{"compound": "trigonal PtSeTe", "space_group": "P3m1", "system": "at 1.5 GPa", "method": "rVV10", "mean atomic volume [Å³/atom]": 23.3}
{"compound": "wurtzite magnesium telluride", "space_group": "P6₃mc", "method": "DFT (PBE)", "mean atomic volume [Å³/atom]": 34.5, "measured": "volume = 32.42 Å³/atom (diffraction)"}
{"compound": "trigonal Sc₂GaN₃", "space_group": "P3m1", "method": "SevenNet-l3i5 (machine-learned potential)", "mean atomic volume [Å³/atom]": 13.7}
{"compound": "monoclinic HfZrPtP", "space_group": "P2₁/m", "method": "PW91", "mean atomic volume [Å³/atom]": 18.3}
{"compound": "hexagonal silicon carbide", "space_group": "P6₃/mmc", "method": "PW91", "mean atomic volume [Å³/atom]": 8.7, "measured": "SiC (R3m): volume = 10.33 Å³/atom (diffraction)"}
{"compound": "orthorhombic ScIn₂N₃", "space_group": "Cmc2₁", "method": "DFT (PBEsol)", "mean atomic volume [Å³/atom]": 15.2}
{"compound": "L12 Ni₃Pd", "space_group": "Pm3̄m", "system": "ferromagnetic", "method": "r2SCAN meta-GGA", "mean atomic volume [Å³/atom]": 11.8}
{"compound": "monoclinic In₂Ga₅AlN₈", "space_group": "Cm", "method": "PET-OMat-S+D3(BJ) (machine-learned potential)", "mean atomic volume [Å³/atom]": 12.3}
{"compound": "rutile TiO2", "space_group": "P42/mnm", "system": "+1.5% biaxial strain in the (001) plane", "method": "GFN1-xTB (tight binding)", "mean atomic volume [Å³/atom]": 9.5, "measured": "unstrained TiO2 (P42/mnm): volume = 10.41 Å³/atom (diffraction)"}
{"compound": "trigonal TiNb₂Mo₃N₆", "space_group": "P3m1", "method": "DFT (PBEsol)", "mean atomic volume [Å³/atom]": 10.0}
{"compound": "trigonal InGaSb₂", "space_group": "P3m1", "system": "(101̄0) biaxial strain, ε = -2%", "method": "PET-MAD-S 1.6 (machine-learned potential)", "mean atomic volume [Å³/atom]": 31.2}
{"compound": "tetragonal hafnium silicate", "space_group": "P4̄m2", "method": "MACE-MPA-0 (machine-learned potential)", "mean atomic volume [Å³/atom]": 10.7, "measured": "HfSiO4 (I41/amd): volume = 10.73 Å³/atom (diffraction)"}
{"compound": "orthorhombic Co₃Ag", "space_group": "Pmmm", "system": "(001) biaxial strain, ε = +3%", "method": "PET-OMat-S (machine-learned potential)", "mean atomic volume [Å³/atom]": 13.1}
{"compound": "rhombohedral Zr₃Si₃N₈", "space_group": "R3̄m", "method": "PET-OMAD-S (machine-learned potential)", "mean atomic volume [Å³/atom]": 10.8}
{"compound": "SiGe", "space_group": "P3m1", "system": "+1% biaxial strain in the (0001) plane", "method": "GFN1-xTB (tight binding)", "mean atomic volume [Å³/atom]": 23.4}
{"compound": "LaBO3", "space_group": "Pnma", "system": "at 3 GPa", "method": "PET-OMat-S (machine-learned potential)", "mean atomic volume [Å³/atom]": 12.3, "measured": "LaBO3 (Pnma) at ambient pressure: volume = 12.52 Å³/atom (diffraction)"}
{"compound": "B1 titanium carbide", "system": "(001) biaxial strain, ε = +1.5%", "method": "DFT (PBEsol)", "mean atomic volume [Å³/atom]": 10.1, "measured": "unstrained TiC (Fm-3m): volume = 10.13 Å³/atom (diffraction)"}
{"compound": "rhombohedral Fe₂OSe", "space_group": "R3̄m", "method": "DFT (PBEsol)", "remark": "not the ground state", "mean atomic volume [Å³/atom]": 12.3}
{"compound": "rhombohedral BiRuO₃", "space_group": "R3c", "system": "(0001) biaxial strain, ε = +1.6%", "method": "DFT (PBE)", "mean atomic volume [Å³/atom]": 12.5}
{"compound": "orthorhombic TaW₄Mo₃", "space_group": "Cmmm", "system": "ε_[010] = -1%, uniaxial", "method": "EAM (force field)", "mean atomic volume [Å³/atom]": 16.0}
{"compound": "tetragonal In₂ScAlO₆", "space_group": "I4/m", "system": "at 4 GPa", "method": "PET-OMAD-S (machine-learned potential)", "mean atomic volume [Å³/atom]": 10.7}
{"compound": "θ-dinickel silicide", "space_group": "P6₃/mmc", "system": "at 6 GPa", "method": "DFT (PBEsol)", "mean atomic volume [Å³/atom]": 10.4, "measured": "Ni2Si (P63/mmc) at ambient pressure: volume = 10.22 Å³/atom (diffraction)"}
{"compound": "orthorhombic Cd₅SSe₂Te₂", "space_group": "Imm2", "method": "MS2", "mean atomic volume [Å³/atom]": 30.2}
{"compound": "half-Heusler yttrium platinum bismuthide", "method": "SevenNet-0 (machine-learned potential)", "mean atomic volume [Å³/atom]": 25.6}